iridium by r2SCAN meta-GGA -> volume 14.2 Å³ per atom [measured: volume = 14.15 Å³/atom (diffraction)]
CsZnI3 (Cmc21), (110) surface by r2SCAN+rVV10 -> surface energy 0.16 J/m²
Hf2Zn (I4/mmm) by r2SCAN meta-GGA -> width of the hyperbolic range of photon energy 0.00 eV, chroma C* 3, lightness L* 77, redness a* 0.00, yellowness b* -3, least plasma energy over polarisations 3.30 eV
Ca2Pd2Bi (Immm), (010) surface by r2SCAN meta-GGA -> surface energy 0.83 J/m²
HfZrIr2 (Amm2) by r2SCAN meta-GGA -> density 15.11 g/cm³, energy above competing phases 68 meV/atom, cohesive energy 7.54 eV/atom, states at Fermi level 0.57 per eV per atom
AgHg2GaTe4 (I-42m) by HSE06 hybrid DFT -> formation energy -0.34 eV per atom
Hf4Os3Ir (Im-3m) by r2SCAN meta-GGA -> density 17.94 g/cm³, energy above competing phases 41 meV/atom, cohesive energy 7.94 eV/atom, states at Fermi level 0.47 per eV per atom
lead zirconium oxide (R-3) by phonons at Γ and the response to a field (r2SCAN+rVV10) -> static permittivity, as AMSET was given it 18.1, polar phonon's effective energy 64 meV
Ba2Sr2CaTi5O15 (Pm), (10-1)-oriented surface by r2SCAN meta-GGA -> surface energy 1.25 J/m²
Y3Sb2Te (Immm) by r2SCAN+rVV10 -> bulk modulus 67 GPa
Sc8RuAg2 (C2/m), (010)-oriented surface by r2SCAN meta-GGA -> work function 3.42 eV
Rb2Tl2Br5 (Ima2) by r2SCAN+rVV10 -> net magnetic moment 0.00 μB per atom
Y2FeSi2 (C2/m) by r2SCAN meta-GGA -> bulk modulus 93 GPa
LiNiSbO4 (Imma), temperature: 300, grain: 20, mass of: Li, mass: 1.0 by Boltzmann equation in r2SCAN+U, with Li's mass set to 1 (remark: without scattering by spins) -> mean lattice thermal conductivity at 300 K by the Boltzmann equation in r2SCAN+U, with one element's mass changed 21.25 W/(m K), lattice thermal conductivity in its best direction at 300 K by the Boltzmann equation in r2SCAN+U, with one element's mass changed 28.48 W/(m K), lattice thermal conductivity in its worst direction at 300 K by the Boltzmann equation in r2SCAN+U, with one element's mass changed 17.05 W/(m K), ratio of the best direction's lattice thermal conductivity to the worst's at 300 K by the Boltzmann equation in r2SCAN+U, with one element's mass changed 1.67, mean lattice thermal conductivity with one isotope of each element at 300 K by the Boltzmann equation in r2SCAN+U, with one element's mass changed 21.62 W/(m K), lattice thermal conductivity along a at 300 K by the Boltzmann equation in r2SCAN+U, with one element's mass changed 18.22 W/(m K)
Hf4Se (P2/c) by r2SCAN meta-GGA -> net magnetic moment 0.00 μB per atom
AgBSe2 (Cc), (010)-oriented surface by r2SCAN+rVV10 -> ionization potential 5.66 eV